First-principles data

Crystal & Symmetry & System & measured & Functional & Remark & Result \\
\hline
InBBi₂ & R3m, rhombohedral & - & - & PBEsol & - & mean Fermi velocity 6.842 10⁵ m/s \\
CuNi & Pm3̄m, cubic & - & - & PBE & doubtful & magnetic moment 0.10 μB per atom \\
Sn₃SeTe₂ & C2/m, monoclinic & uniaxial strain ε = +1.6% along [010] & - & PET-MAD-S 1.6 (machine-learned potential) & - & volume 31.0 Å³ per atom \\
IrRu₃ & P3̄m1, trigonal & (112̄0) in-plane biaxial strain of +2% & - & PET-OMat-S (machine-learned potential) & - & energy relative to the unstrained cell 21.25 meV/atom; mean in-plane stress, positive in tension 11.96 GPa \\
TlCe₃ & Pm3̄m, cubic & - & - & SevenNet-l3i5 (machine-learned potential) & - & formation energy -0.13 eV per atom \\
ZnPbSSe & R3m, rhombohedral & - & - & MACE-MPA-0 (machine-learned potential) & doubtful: it relaxed to a cell whose proportions differ from the given one's by over 8% & formation energy -0.47 eV per atom \\
Zr₃HfN₄ & Pm3̄m, cubic & - & - & PBEsol & - & density 9.028 g/cm³; mean distance to the nearest neighbour 2.269 Å; lattice constant a 4.538 Å; mean distance from the Zr site to its 6 nearest neighbours 2.269 Å \\
PbSb2O6-type calcium metaantimonate & P3̄1m, trigonal & (101̄0) in-plane biaxial strain of +0.8% & unstrained CaSb2O6 (P-31m): volume = 13.27 Å³/atom (294 K, diffraction) & PBEsol & - & volume 13.6 Å³ per atom \\
RbHClF & Ima2, orthorhombic & - & - & PBEsol & - & electron effective mass 0.46 electron masses \\
WTiN₂ & P6̄m2, hexagonal & ordered P6̄m2 structure with 25% unlike-atom pairs & - & PBEsol & - & density of states within about 0.4 eV of the Fermi level 0.247 states/eV per atom; energy relative to the P-6m2 order with 8% unlike pairs -177.6 meV/atom \\
HfS₂ (hafnium disulphide) & Fd3̄m, cubic & - & - & PBEsol & - & volume 22.0 Å³ per atom \\
ilmenite-type MgGeO3 & R-3 & - & volume = 9.67 Å³/atom (diffraction) & SevenNet-l3i5 (machine-learned potential) & - & volume 10.1 Å³ per atom \\
CuPt-ordered In₂PAs & R3m, rhombohedral & (0001) in-plane biaxial strain of +3% & - & PBE & - & volume 29.0 Å³ per atom \\
PdIrSr₂O₆ & I4/m, tetragonal & constrained to the Sr₂IrNiO₆ lattice & - & optB88-vdW & - & calculated band gap 0.00 eV \\
SiGeC₁₄ & Imm2, orthorhombic & (100) in-plane biaxial strain of -0.75% & - & CHGNet 0.3.0 (machine-learned potential) & - & volume 6.7 Å³ per atom \\
Mg6Zn2Te7Se & Imm2 & - & - & PBEsol & - & lattice constant a 8.402 Å; lattice constant b 11.34 Å; lattice constant c 8.428 Å; density 5.163 g/cm³; mean distance to the nearest neighbour 2.678 Å; shortest distance from Mg to its first shell of neighbours 2.593 Å \\
SnHgSeTe & P4/mmm, tetragonal & constrained to the PbSnSeTe lattice & - & PBE & - & mean distance to the nearest neighbour 3.157 Å; mean distance from the Hg site to its 6 nearest neighbours 3.160 Å \\
HfV₄CN₄ & R3m, rhombohedral & - & - & GFN1-xTB (tight binding) & doubtful: it relaxed to a cell whose proportions differ from the given one's by over 8% & bulk modulus 194 GPa \\
Ti2PBr & P-6m2 & -1% biaxial strain in the (0001) plane & - & MS2 & - & density of states within about 0.2 eV of the Fermi level 0.496 states/eV per atom; mean Fermi velocity 2.632 10⁵ m/s \\
Li₂F & P3̄m1, trigonal & uniaxial strain ε = -1.6% along [112̄0] & - & PBEsol & - & lattice constant a 2.852 Å; lattice constant c 5.020 Å; density 1.560 g/cm³; mean distance to the nearest neighbour 2.002 Å; shortest distance from Li to its first shell of neighbours 2.002 Å; longest distance from Li to its first shell of neighbours 2.030 Å \\
GaAl₃N₄ & P3m1, trigonal & 4.5 GPa & - & PBE & - & lattice constant a 3.127 Å; lattice constant c 20.16 Å; density 4.022 g/cm³; mean distance to the nearest neighbour 1.900 Å; shortest distance from Al to its first shell of neighbours 1.895 Å; longest distance from Al to its first shell of neighbours 1.898 Å \\
NbTaZr₂N₄ & Pmm2, orthorhombic & (001) in-plane biaxial strain of +2%, no out-of-plane cell relaxation & - & PBEsol & - & density of states within about 0.2 eV of the Fermi level 0.335 states/eV per atom; energy relative to the unstrained cell 18.95 meV/atom; mean in-plane stress, positive in tension 13.53 GPa \\
W4SeS7 & Cm & -1.2% biaxial strain in the (100) plane & - & PBE & - & hole mass (harmonic mean over directions) 0.697 m_e \\
W₅GeSi₉ & Fmm2, orthorhombic & under uniaxial strain of -2.4% in the [010] direction, other dimensions fixed & - & PBE & doubtful: the average over energy may be far from the value at the Fermi level itself, and can even change the other way & density of states within about 0.4 eV of the Fermi level 0.148 states/eV per atom \\
RuCo2PtSi8 & Pmmm & - & - & PBEsol & - & lowest optical phonon at the zone centre (negative if imaginary) 80.15 cm⁻¹ \\
Hf₃Sr₂BaO₉ & P3̄m1, trigonal & - & - & LDA & doubtful: it includes the strain energy of another functional's geometry & formation energy -3.76 eV per atom \\
K₂Rb₂Se₃S₃ & Cm, monoclinic & - & - & PW91 & - & hole mass (harmonic mean over directions) 2.190 m_e \\
Hf₄Se₃S₅ & - & ultrathin sheet, -2.4% equibiaxial in-plane strain & - & PBEsol & - & electron affinity 5.33 eV \\
NaKH₂Te₂ & Pm, monoclinic & - & - & HSE06@PBE & - & calculated band gap 2.91 eV \\
Cs4Fe3CoF12 & R-3m & - & - & PBE+U & - & largest spin moment on one atom 3.770 μB \\
CdHgSeTe & I4̄m2, tetragonal & - & - & Stillinger-Weber (force field) & - & transverse speed of sound in a polycrystal 1.689 km/s; elastic Debye temperature 179.5 K \\
Al₃As₂Sb & Imm2, orthorhombic & - & - & PBE & - & calculated band gap 1.24 eV \\